tetragonal Nb4CoP [P4/mcc] was studied in r2SCAN, where its mean atomic volume equals 16 Å^3/atom. Experiment gives it a volume of 15.58 Å³/atom (diffraction).
Ti8InPb [P4/m] was studied in r2SCAN, where its max. atomic moment equals 0.60 μB, its Js equals 0.00 T, its absolute value of the spin polarization at EF equals 0.0 % and its FM stabilisation energy against the most favourable competing order equals -3.4 meV per magnetic atom.
NaSn2P2 [R-3m] was studied in rev-vdW-DF2, where its enthalpy of formation equals -0.3 eV/atom.
orthorhombic ThNiAl2 [Cmcm] was studied in r2SCAN, where its mean atomic volume equals 19 Å^3/atom.
Within HSEsol, monoclinic SrY2Se4 [C2/m] is found to have an enthalpy of formation of -2.2 eV/atom.
tetragonal Cs2BaCl4 [I-42d] was studied in PBE, where its enthalpy of formation equals -2.2 eV/atom.
La3WN5 [Amm2] was studied in r2SCAN, where its D_calc equals 7.89 g/cm³, its E_compound − E_competing phases equals 56 meV/atom and its crystal binding energy relative to isolated atoms equals 6.24 eV/atom.
Within r2SCAN, hexagonal V2OsN [P63/mmc] is found to have a D_calc of 11.38 g/cm³, an E_compound − E_competing phases of 17 meV/atom, a crystal binding energy relative to isolated atoms of 6.39 eV/atom and a D(EF) of 0.50 per eV per atom.
orthorhombic YFe2Rh3Sb3 [Imm2] (transition: Curie) was studied in PBE force theorem, where its θCW (magnetic force theorem) equals 790 K, its magnon bandwidth from the magnetic force theorem equals 170 meV and its Dsw (magnetic force theorem) equals 437 meV Å².
Within r2SCAN, orthorhombic YCo5P3 [Cmcm] is found to have a D_calc of 6.99 g/cm³, a crystal binding energy relative to isolated atoms of 4.91 eV/atom and a D(EF) of 0.38 per eV per atom.
orthorhombic Li3BaCuSe3 [Pmm2] was studied in DD-r2SCANH with spin-orbit coupling, where its DD-r2SCANH minimum direct gap minus fundamental gap equals 0.00 eV.
monoclinic Eu2AlS3Br [P21] was studied in r2SCAN+rVV10, where its max. atomic moment equals 6.86 μB, its Js equals 0.93 T and its FM stabilisation energy against the most favourable competing order equals 2 meV per magnetic atom.
LiAl2C2 [P-3m1] was studied in PBE, where its mean atomic volume equals 11 Å^3/atom.
Within PBE, orthorhombic ThAs2O7 [Cmcm] is found to have a D_calc of 3.95 g/cm³, an E_compound − E_competing phases of -46 meV/atom and a crystal binding energy relative to isolated atoms of 5.43 eV/atom. Experiment gives ThAs2O7 (α, cubic, Pa-3) a density of 4.47 g/cm³ (X-ray density, X-ray diffraction).
Co(OH)2 [P212121] was studied in r2SCAN, where its maximum altermagnetic spin splitting equals 0.03 eV, its average AM spin splitting equals 0.007 eV and its energy gain of the most stable altermagnetic configuration over the lowest non-altermagnetic one equals 9.6 meV per magnetic atom.
Within r2SCAN, CoMnO4H [P21212] is found to have a magnetic moment of 0.0 μ_B/atom.